Simulation summary

PBE0@PBE run on Janus SnSSe [P3m1], sheet, 4 layers finished: theoretical minimum vertical band gap = 2.186 eV
HSE06@PBE run on molybdomenite (PbSeO3) finished: theoretical minimum vertical band gap = 3.941 eV [experiment: band gap 3.17 eV]
DFT-PBE run on BiSb3Se2Te4 [Cm] finished: theoretical minimum vertical band gap = 0.517 eV
HSE06@PBE run on ordered InSe0.5S0.5 [R3m] finished: theoretical minimum vertical band gap = 1.042 eV
DFT-HSE06 run on W2MoS3Se3 [Cm], sheet, 1 layer finished: theoretical minimum vertical band gap = 2.299 eV
DFT-PBEsol run on SnGe [P63mc], (10-10) surface, 3.7 Å film, hydrogen-capped finished: theoretical minimum vertical band gap = 1.301 eV
DFT-HSE06 run on lithium niobite (LiNbO2) finished: theoretical minimum vertical band gap = 2.412 eV
DFT-r2SCAN run on ordered Cd0.5Zn0.5Cl2 [C2/m] finished: theoretical minimum vertical band gap = 4.486 eV
DFT (LDA) run on ordered SnS1.5Se0.5 [Pm] finished: theoretical minimum vertical band gap = 0.939 eV
HSE06+D4 run on ordered Mg0.5Zn0.5Se (11-20) surface [P3m1], 8.3 Å film finished: theoretical minimum vertical band gap = 3.340 eV
DFT-HSE06 run on Hf2TiSnS8 [P2/m], ultrathin sheet, 2 layers finished: theoretical minimum vertical band gap = 1.489 eV
DFT-r2SCAN run on AlN, (10-10) surface slab, about 8 Å thick finished: theoretical minimum vertical band gap = 3.153 eV
DFT-PBE run on GaNO4 (100) surface [I-4], 6.8 Å film finished: theoretical minimum vertical band gap = 2.526 eV
DFT-HSE06 run on GeSc2Te4 (100) surface [I-4m2], 11.7 Å film finished: theoretical minimum vertical band gap = 1.343 eV
PBE0@PBE run on M'-YTaO4 [P2/c], (010) surface, 11.1 Å film finished: theoretical minimum vertical band gap = 6.879 eV [experiment: bulk YTaO4 (C2/c): band gap 5.0 eV (transmittance)]
DFT-PBEsol run on ordered In0.6Ga0.4As (11-20) surface [Cm], 8.4 Å film finished: theoretical minimum vertical band gap = 0.970 eV